[vdW-DF-cx] YAu (Cmcm): volume = 23 Å³/atom; vs experimental value: YAu (Pm-3m): volume 22.54 Å³/atom (diffraction)